Simulation summary

formula & symmetry & case & method & remark & result & experimental value \\
\hline
LaAlGe & I41md & neutral Ge vacancy, 30-atom cell & DFT-PBE & - & average outward relaxation of the first-neighbor shell around the defect -0.254 angstrom; greatest distance moved by any host atom 0.294 angstrom & - \\
trisodium orthovanadate (Na₃VO₄) & I4̄2m & (100) face, 12.5 Å film & DFT-r2SCAN & - & electron affinity 2.7 eV & - \\
TaNbCr4 & F-43m & Mn substituting for Ta, 1 in 4 & SevenNet-0 (machine-learned potential) & - & energy of substitution 1.0 eV & - \\
Lu₄S₅O & C2 & (100) face, 4.9 Å film & PET-MAD-S 1.6 (machine-learned potential) & - & specific surface energy 0.7 J m⁻² & - \\
CoAuSe₄ & P2₁/c & (010) face, 6.0 Å film & SevenNet-l3i5 (machine-learned potential) & - & specific surface energy 0.2 J m⁻² & - \\
Ti₃PtSi₄ & Pm & Al substitutional on Si (site 2 of 4), 12.5% Al & DFT-r2SCAN & - & N(E) within ~0.4 eV of EF 0.522 states/eV per atom & - \\
MgGaN & P4/nmm & neutral H interstitial, 24-atom cell & PBE+D3(BJ) & doubtful & N(E) within ~0.4 eV of EF 0.096 states/eV per atom & - \\
beta-trisilicon tetranitride & - & neutral vacant N site (site 1 of 2), 28-atom cell, Si-rich & DFT-PBEsol & doubtful: it includes the strain energy of another functional's geometry & formation energy E_f 3.6 eV & - \\
zinc-blende GaN & F-43m & Hg substituting for Ga, 1 in 16 & DFT-PBE & - & energy of substitution 4.9 eV & - \\
Al₂B₃N₅ & Cm & neutral vacant N site (site 1 of 5), 30-atom cell, from the pure elements & DFT-PBEsol & doubtful & formation energy E_f 5.4 eV & - \\
A15 trivanadium silicide & Pm3̄n & Mn substitutional on vanadium, 1 in 24 & DFT-r2SCAN & - & N(E) within ~0.4 eV of EF 1.116 states/eV per atom & - \\
LaGe₂NbO₈ & I4̄m2 & - & DFT-PBEsol & - & C44 52.44 GPa; highest Γ-point phonon frequency of the simulation cell 857.0 cm-1; Poisson's ratio νH in the Hill approximation 0.338; isotropic aggregate VP 6.836 km/s; transverse elastic wave velocity in the polycrystal 3.382 km/s; elastic-constant Debye temperature TD 485.3 K & - \\
chalcopyrite silver selenogallate & - & (110) face, 6.3 Å film & DFT-PBE & doubtful: it includes the strain energy of another functional's geometry & specific surface energy 0.3 J m⁻² & - \\
SnSSe & P3m1 & sheet, 1 layer & LDA (VWN) & - & calculated band gap 0.8 eV & SnSSe (alloy, P-3m1): band gap = 1.59 eV (nanostructure, diffuse reflectance) \\
SnSi₄Ge₅ & Cm & neutral antisite Sn on the Si sublattice (site 4 of 4), 30-atom cell, from the pure elements & SevenNet-l3i5 (machine-learned potential) & - & formation energy E_f 0.1 eV & - \\
Heusler Ni₂MnSn & - & - & PET-OMat-S (machine-learned potential) & - & ΔHf -0.2 eV per atom & formation enthalpy = -119 kJ/mol, or -0.308 eV per atom (give or take 0.03, by high-temperature direct reaction calorimetry) \\